First-principles data

PET-OMAD-S (machine-learned potential) run on CdZn3Si2O8 [R-3m] finished: V/N = 10 Å³ per atom
B3PW91 run on CuScBaS3 [#63] finished: calculated E_g (direct) = 2.401 eV [experiment: band gap 2.06 eV (powder, diffuse reflection spectroscopy)]
optB88-vdW run on Sc2CF2 [#166] finished: m_e* = 0.70 mₑ
DFT (r2SCAN) run on ZrMgN2 [#141] finished: lowest Γ-point phonon frequency excluding acoustic modes (imaginary reported as negative) = 175.8 cm⁻¹